With r2SCAN+rVV10, we obtain for ε-TaN (space group P-62m) a volume of 11.3 Å³/atom. Experiment gives it a volume of 11.34 Å³/atom (diffraction). Calculations on AlHF2 (space group Cc) with r2SCAN meta-GGA yield a volume of 10.2 Å³/atom. Calculations on LuAcPt (space group P4/nmm) with r2SCAN+rVV10 yield a volume of 27.7 Å³/atom. Calculations on Pt2Ga2Ge (space group P63/mmc) with r2SCAN meta-GGA yield a volume of 17.2 Å³/atom. Calculations on TaRhTe2 (space group P3m1) with r2SCAN+rVV10 yield a volume of 25.8 Å³/atom. With r2SCAN meta-GGA, we obtain for delafossite AgCoO2 (space group R-3m) a volume of 10.9 Å³/atom. With r2SCAN meta-GGA, we obtain for LiZnAlF6 (space group Cmmm) a volume of 10.3 Å³/atom. Calculations on LuY2Pt (space group Pna21) with r2SCAN meta-GGA yield a volume of 27.1 Å³/atom. With r2SCAN+rVV10, we obtain for CsSb2Se4 (space group P-1) a volume of 31.1 Å³/atom. Calculations on YGaGeO5 (space group C2/c) with r2SCAN meta-GGA yield a volume of 11.6 Å³/atom. With HSE06+D3, we obtain for ScOCl (space group P4/nmm) a volume of 15.4 Å³/atom. With r2SCAN meta-GGA, we obtain for B2 NiBe a volume of 8.7 Å³/atom. Calculations on ScGa2 (space group Imma) with DFT (PBE) yield a volume of 18.2 Å³/atom. Experimentally, it has a volume of 18.06 Å³/atom (diffraction). Calculations on CaNH (space group Pnma) with r2SCAN meta-GGA yield a volume of 11.4 Å³/atom. Calculations on NiPtAl2 (space group Fm-3m) with DFT (PBE) yield a volume of 13.5 Å³/atom. With r2SCAN+rVV10, we obtain for KBe4P3 (space group P4/mmm) a volume of 15.5 Å³/atom. With r2SCAN meta-GGA, we obtain for MgIn2Se4 (space group I-4) a volume of 28.9 Å³/atom. With r2SCAN meta-GGA, we obtain for Y4MgNi4 (space group Immm) a volume of 20.6 Å³/atom. Calculations on Cu2CdSnTe4 (space group I-42m) with HSE06+D3 yield a volume of 28.9 Å³/atom. With r2SCAN+rVV10, we obtain for YBF (space group P-3m1) a volume of 13.7 Å³/atom. Calculations on LaPt3Be2 (space group P6/mmm) with DFT (PBE) yield a volume of 15.8 Å³/atom. With r2SCAN+rVV10, we obtain for Li4TlSbO6 (space group C2/m) a volume of 10.0 Å³/atom. With r2SCAN+rVV10, we obtain for NbSe2Br2 (space group P-1) a volume of 26.1 Å³/atom. When it is measured, the volume is 26.08 Å³/atom (diffraction). With r2SCAN+U, we obtain for LaCoO3 (space group C2/c) a volume of 11.9 Å³/atom. Experimentally, LaCoO3 (C2/c) has a volume of 11.11 Å³/atom (diffraction).